Calculated properties

| Compound | Symmetry | Theory | Computed electronic band gap [eV] | lab value |
|---|---|---|---|---|
| YNbO4 | P21/c | vdW-DF | 2.12 | YNbO4 (monoclinic fergusonite, C2/c): band gap 4.55 eV (powder, UV-vis diffuse reflectance) |